Formula  Space group  Case  Functional  Remark  Result  measured
NbW₄CrN₆  P6̄m2  ISPIN = 1  GGA-PBEsol  -  computed bandgap energy 0.0 eV  -
InGa4AlP6  Pmm2  +3% uniaxial strain along [001]  B3PW91  -  computed minimum direct band gap 2.686 eV  -
Be₂Cd₃SSe₄  I4̄m2  -  HSE  -  computed minimum direct band gap 2.003 eV  -
Sr₂Ag₂SeTeF₂  Cm  -  GGA-PBEsol  -  mean atomic volume 21 A^3/atom  -
BrI  Cmcm  -1% isotropic strain within the (001) plane  rev-vdW-DF2  doubtful: it relaxed to a cell whose proportions differ from the given one's by over 8%  electron effective mass m* 0.78 mₑ  -
RhAgRu₆  P2/m  -  GGA-PBEsol  -  density of states N(E) averaged over approximately E_F ± 0.2 eV 1.055 states/eV per atom; Hill-averaged shear modulus G_H 158.0 GPa; Hill-averaged Young's modulus 401.0 GPa; Poisson's ratio (Hill) 0.269; speed of sound (longitudinal, polycrystalline) 6.367 km/s; speed of sound (shear waves, polycrystal) 3.579 km/s  -
Ba₂CuO₃  Immm  +1.2% [010] uniaxial strain  r²SCAN  -  density of states N(E) averaged over approximately E_F ± 0.2 eV 0.116 states/eV per atom; E(ε) − E(0) 0.783 meV atom⁻¹; σ_uniaxial (tensile > 0) 1.402 GPa  -
Fe₂ZrGe₂  I4/mmm  -  r²SCAN  -  density of states N(E) averaged over approximately E_F ± 0.2 eV 0.567 states/eV per atom; spin polarisation in the vicinity of the Fermi level -42.81 %; highest spin moment of any atom 2.458 μB  -
IrPtCo₆Si₄  Pm  +1% isotropic strain within the (001) plane  LDA  -  density of states N(E) averaged over approximately E_F ± 0.4 eV 0.920 states/eV per atom; spin polarisation in the vicinity of the Fermi level -11.30 %; highest spin moment of any atom 0.465 μB  -
CrOsCo₄Al₂  R3̄m  -  PET-OMat-S (machine-learned potential)  -  B_0 212 GPa  -
ErSeI  Pmmn  -0.5% isotropic strain within the (001) plane  rVV10  not the ground state  net magnetic moment μ 1.0 Bohr magnetons per atom  -
MgCd₂Zn₃S₆  P3m1  +1% isotropic strain within the (112̄0) plane  HSE  -  unit-cell edge length a 3.985 Å; length of lattice vector c 19.77 Å; ρ 3.931 g/cc; average nearest-neighbor distance ⟨d_NN⟩ 2.413 Å; shortest S nearest-neighbour distance 2.354 Å; longest S–X distance (X = first-shell neighbor) 2.551 Å  -
Hf₄Fe₄Ir₂Rh₂AlIn₃  Fmm2  -  r²SCAN-L  -  computed bandgap energy 0.0 eV  -
VSn4S4Se6  P3m1  -  rev-vdW-DF2  -  unit-cell edge length a 3.741 Å; length of lattice vector c 29.46 Å; ρ 5.246 g/cc; average nearest-neighbor distance ⟨d_NN⟩ 2.636 Å  -
MnCo4Pd  P2/m  -  GGA-PBEsol  -  density of states N(E) averaged over approximately E_F ± 0.2 eV 0.914 states/eV per atom; spin polarisation in the vicinity of the Fermi level -44.01 %; highest spin moment of any atom 3.048 μB  -
InGaMgO₄  R3m  -  PBEsol+D3  -  B_0 154 GPa  -
FeCoMn  Pnma  -  GGA-PBEsol  -  density of states N(E) averaged over approximately E_F ± 0.4 eV 1.220 states/eV per atom; Hill-averaged shear modulus G_H 188.8 GPa; Hill-averaged Young's modulus 472.1 GPa; Poisson's ratio (Hill) 0.250; speed of sound (longitudinal, polycrystalline) 7.747 km/s; speed of sound (shear waves, polycrystal) 4.471 km/s  -
Co₂Pt₂Cu  Imm2  -  PBEsol+DMFT  -  computed bandgap energy 0.0 eV  -
WCl6  R-3  at 6 GPa  PET-OMat-S+D3(BJ) (machine-learned potential)  -  mean atomic volume 20 A^3/atom  WCl6 (R-3) at ambient pressure: volume 25.50 Å³/atom (diffraction)
CaCd₂S₃  C2/m  at the lattice parameters of CaMg₂S₃  WC  -  computed bandgap energy 1.6 eV  -
CuInSb  I4mm  -  HSE03  doubtful  average electron speed at the Fermi level 11.40 10⁵ m/s  -
ZrTiMoPd  P4mm  -  GGA-PBEsol  -  enthalpy of formation -0.4 eV/atom  -
BaBiO3  Pm-3m  -  LAK  -  mean atomic volume 17 A^3/atom  BaBiO3 (C2/m): volume 16.51 Å³/atom (diffraction)
BaCdPF  P4/nmm  -  HSE06@PBE  -  computed minimum direct band gap 1.863 eV  -
SnGeO₃  Cmcm  -  HSE  -  computed bandgap energy 1.1 eV  -
Zr₄PbCdC₂  P6̄m2  -  MS-B86bl  -  optical reflectivity at a wavelength of 589 nm 49.16 %; refractive index at 589 nm 2.829; absorption index k at 589 nm 2.756; refractive index at 193 nm 1.827; absorption index k at 193 nm 2.404  -
C₂Cl₄N₃P  Cmcm  pressurized to 8 GPa  DD-PBE0  -  computed minimum direct band gap 5.340 eV  -
Cr2B  I4/mcm  -  WC  -  mean atomic volume 9 A^3/atom  volume 9.67 Å³/atom (diffraction)
PuIn2  P6/mmm  -  rev-vdW-DF2  not the ground state  net magnetic moment μ 1.9 Bohr magnetons per atom  -
Ce2IrGe  P21/m  -  r²SCAN  -  density of states N(E) averaged over approximately E_F ± 0.2 eV 1.522 states/eV per atom; spin polarisation in the vicinity of the Fermi level 58.95 %; highest spin moment of any atom 0.670 μB  -
C₃H₆N₈  P1̄  pressurized to 1.5 GPa  r²SCAN  -  computed minimum direct band gap 4.343 eV  -
Zn₄STe₃  P3m1  -  Stillinger-Weber (force field)  -  mean atomic volume 26 A^3/atom  -